DFT results

In experiments on Mn2SeTe (alloy, P63mc), the band gap is 2.7 eV (film, UV-visible optical transmission). When Mn2SeTe (#160) (collinear AFM, moments changing sign from one (10-10) plane to the next) is calculated with DFT-PBEsol, the calculated band gap is 0.8 eV.